Calculated properties

compound	space group	case	method	remark	result	observed
LaAlTaNbO₈	P2	-	r2SCAN	-	computed band gap 3.92 eV	-
Au₄CuGa	Cmmm	(100)-oriented surface, 8.3 Å film	PBEsol	-	surface energy 1.10 J/m²	-
LiTaO3	Cmcm	(010) surface, 3.8 Å film	LDA	-	computed band gap 0.00 eV	bulk LiTaO3 (R3c): band gap 4.64 eV (optical absorption edge)
Ba2Se3S	P1	-	DD-PBE0	-	computed widest gap near the Fermi level 2.071 eV; computed gap between filled and empty levels 2.071 eV	-
SrZn2InGa	I4mm	(100) surface, 8.8 Å film	BEEF-vdW	-	work function 3.71 eV	-
Ca2Ir2Al3	C2/m	-	r2SCAN	-	volume 19.9 Å³ per atom	-
PdNi₂	Immm	-	MACE-MPA-0 (machine-learned potential)	-	formation energy 0.04 eV per atom	-
silicon monotelluride	P3̄m1	-	HSE06	doubtful: it includes the strain energy of another functional's geometry	formation energy 0.05 eV per atom	-
WRhPt14	P4/mmm	neutral Rh-on-Pt antisite (site 5 of 5), 32-atom cell, from the pure elements	PBEsol	-	formation energy -0.01 eV	-
MgLaNi₂Si₂	P3̄m1	(112̄0)-oriented surface, 6.1 Å film	HSE06	-	density of states within about 0.2 eV of the Fermi level 0.482 states/eV per atom	-
AgNbO3	P21/c	-	r2SCAN	-	volume 12.2 Å³ per atom	AgNbO3 (Pbcm): volume 12.15 Å³/atom (292 K, diffraction)
SrRh₂B₂	Fddd	barium dopant on a strontium site (Ba_Sr), 1 in 8	r2SCAN	-	lattice constant a 6.056 Å; lattice constant b 9.413 Å; lattice constant c 10.66 Å; mean distance from the doped site to its 24 nearest neighbours 3.411 Å; change in volume per atom 0.746 %	-
ordered Sn₀.₅Ge₀.₅Se₂	P2₁/m	two-dimensional crystal, 1 layer	BEEF-vdW	doubtful: it includes the strain energy of another functional's geometry	formation energy -0.13 eV per atom	-
PbTe₂	I4/mcm	(100)-oriented surface, 6.9 Å film	HSE06	doubtful: it includes the strain energy of another functional's geometry	surface energy 0.24 J/m²	-
Ag₄Al₃	Cm	-	r2SCAN	-	shortest distance between two atoms 2.732 Å	-
CaAg₂GeS₄	I222	(100)-oriented surface, 16.9 Å film	r2SCAN+D3(BJ)	-	surface energy 0.42 J/m²	-
Ti₃NTe	Cmcm	neutral hydrogen interstitial defect (Hᵢ), 30-atom cell	r2SCAN	-	largest shift of a host atom 0.053 Å	-
V₂PdAgS₄	P3̄m1	(112̄0)-oriented surface, 6.2 Å film	PBEsol	-	density of states within about 0.2 eV of the Fermi level 0.439 states/eV per atom	-
YSiTe₃	P3̄1m	two-dimensional crystal, 3 layers	r2SCAN+D3(BJ)	-	electron affinity 4.72 eV	-
HfCrAl₄	Pmma	-	rev-vdW-DF2	-	density of states within about 0.4 eV of the Fermi level 0.579 states/eV per atom; spin polarisation near the Fermi level -8.75 %; largest spin moment on one atom 1.056 μB	-
MgSc2Fe	P4/mmm	(110) surface, 6.6 Å film	r2SCAN	-	mean distance to the nearest neighbour 2.726 Å; distance between the film's outermost nuclei 4.492 Å; shortest distance between two atoms 2.504 Å	-
TaTi₅C₄Si₂	P3̄m1	hafnium dopant on a titanium site (Hf_Ti) (site 1 of 3), 1 in 20	r2SCAN	-	lattice constant a 3.090 Å; lattice constant c 17.80 Å; mean distance from the doped site to its 3 nearest neighbours 2.196 Å; change in volume per atom 0.877 %	-
TlCdCrCl₆	P312	-	r2SCAN+rVV10	-	mean electron effective mass 1.66 electron masses	-
TaMoNiAl	F4̄3m	-	PET-OMat-S (machine-learned potential)	-	formation energy -0.15 eV per atom	-